{"formula": "phenacite (beryllium orthosilicate)", "xc": "DFT-r2SCAN", "volume [Å³ per atom]": 8.8, "observed": "volume 8.82 Å³/atom (diffraction)"}
{"formula": "inverse Heusler Fe2CoGa", "xc": "B3LYP", "volume [Å³ per atom]": 12.7, "observed": "Fe2CoGa (Fm-3m): volume 11.99 Å³/atom (diffraction)"}
{"formula": "xenotime yttrium(III) phosphate", "sg": "I41/amd", "xc": "rev-vdW-DF2", "volume [Å³ per atom]": 12.0, "observed": "volume 11.87 Å³/atom (diffraction)"}
{"formula": "hercynite (ferrous aluminate)", "xc": "DFT-PBEsol", "volume [Å³ per atom]": 9.6, "observed": "volume 9.69 Å³/atom (diffraction)"}
{"formula": "rubidium tetrachlorocuprate(II)", "sg": "Cmce", "xc": "vdW-DF2", "volume [Å³ per atom]": 30.4, "observed": "volume 28.70 Å³/atom (diffraction)"}
{"formula": "Cs2HgSe2", "sg": "Pbam", "xc": "vdW-DF2", "volume [Å³ per atom]": 44.8, "observed": "volume 39.83 Å³/atom (100 K, diffraction)"}
{"formula": "KV4O10", "sg": "Cmcm", "xc": "DFT-HSE06", "volume [Å³ per atom]": 13.4, "observed": "volume 13.26 Å³/atom (diffraction)"}
{"formula": "marcasite-type FeSe2", "sg": "Pnnm", "xc": "OFR2", "volume [Å³ per atom]": 16.2, "observed": "volume 16.51 Å³/atom (148 K, diffraction)"}
{"formula": "Tl2TeBr6", "sg": "P4/mnc", "xc": "PBE0", "volume [Å³ per atom]": 35.3, "observed": "volume 33.10 Å³/atom (diffraction)"}
{"formula": "cotunnite (plumbous chloride)", "sg": "Pnma", "xc": "LAK", "volume [Å³ per atom]": 27.8, "observed": "volume 25.91 Å³/atom (diffraction)"}
{"formula": "trippkeite copper(II) metaarsenite", "xc": "B3LYP", "volume [Å³ per atom]": 17.0, "observed": "volume 14.69 Å³/atom (diffraction)"}
{"formula": "Cu3N", "sg": "Pm-3m", "xc": "DFT (LDA)", "volume [Å³ per atom]": 12.9, "observed": "volume 13.87 Å³/atom (diffraction)"}
{"formula": "NaAlGe", "sg": "P4/nmm", "xc": "LAK", "volume [Å³ per atom]": 21.2, "observed": "volume 21.46 Å³/atom (diffraction)"}
{"formula": "K3Ta2AsSe11", "sg": "Cc", "xc": "vdW-DF-cx", "volume [Å³ per atom]": 27.2, "observed": "volume 27.78 Å³/atom (diffraction)"}
{"formula": "scheelite-type BaMoO4", "sg": "I41/a", "xc": "BEEF-vdW", "volume [Å³ per atom]": 17.6, "observed": "volume 16.67 Å³/atom (298 K, diffraction)"}
{"formula": "K3Cu3Th2S7", "sg": "Cmcm", "xc": "B3LYP", "volume [Å³ per atom]": 25.3, "observed": "K3Cu3Th2S7 (Pbcn): volume 23.32 Å³/atom (273 K, diffraction)"}
{"formula": "FeV2O4", "sg": "Fd-3m", "xc": "PBE+U", "volume [Å³ per atom]": 11.2, "observed": "volume 10.79 Å³/atom (diffraction)"}
{"formula": "YAg2", "sg": "I4/mmm", "xc": "DFT-r2SCAN", "volume [Å³ per atom]": 21.2}
{"formula": "ZnB12O14(OH)10", "sg": "P21/c", "xc": "r2SCAN+rVV10", "volume [Å³ per atom]": 8.7, "observed": "volume 8.94 Å³/atom (296 K, diffraction)"}
{"formula": "monazite-(Nd) (neodymium(III) phosphate)", "xc": "r2SCAN+D3", "volume [Å³ per atom]": 12.2, "observed": "volume 12.14 Å³/atom (diffraction)"}
{"formula": "LaCoGe3", "sg": "I4mm", "xc": "AM05", "volume [Å³ per atom]": 18.0, "observed": "volume 18.67 Å³/atom (diffraction)"}
{"formula": "CsCl-type YAg", "xc": "vdW-DF-cx", "volume [Å³ per atom]": 23.1, "observed": "volume 23.52 Å³/atom (diffraction)"}
{"formula": "NaOsO3", "sg": "Pnma", "xc": "revPBE", "volume [Å³ per atom]": 11.4}
{"formula": "alpha-ditantalum carbide", "sg": "P-3m1", "xc": "DFT-r2SCAN", "volume [Å³ per atom]": 13.8, "observed": "volume 13.77 Å³/atom (293 K, diffraction)"}
{"formula": "ilmenite-type nickel titanium trioxide", "xc": "DFT-r2SCAN", "volume [Å³ per atom]": 10.0, "observed": "volume 10.08 Å³/atom (diffraction)"}
{"formula": "kesterite CZGeSe", "xc": "optB86b-vdW", "volume [Å³ per atom]": 22.1, "observed": "Cu2ZnGeSe4 (I-42m): volume 21.73 Å³/atom (diffraction)"}
{"formula": "indium(II) telluride-II", "xc": "revTPSS", "volume [Å³ per atom]": 29.5, "observed": "volume 29.22 Å³/atom (diffraction)"}
{"formula": "chalcopyrite copper aluminium ditelluride", "xc": "vdW-DF3-opt2", "volume [Å³ per atom]": 27.5}
{"formula": "aluminium tribromide", "sg": "P21/c", "xc": "DFT-r2SCAN", "volume [Å³ per atom]": 35.5, "observed": "volume 33.86 Å³/atom (diffraction)"}
{"formula": "MoF5", "sg": "C2/m", "xc": "revPBE+D3", "remark": "D3 may have made this false", "volume [Å³ per atom]": 15.5, "observed": "volume 14.65 Å³/atom (diffraction)"}
{"formula": "Tl2BiP2S7", "sg": "C2/c", "xc": "revPBE", "remark": "it relaxed far from the starting structure", "volume [Å³ per atom]": 31.6, "observed": "volume 25.30 Å³/atom (175 K, diffraction)"}
{"formula": "La2Zr2O7", "sg": "Fd-3m", "xc": "vdW-DF3-opt2", "volume [Å³ per atom]": 14.3, "observed": "volume 14.35 Å³/atom (diffraction)"}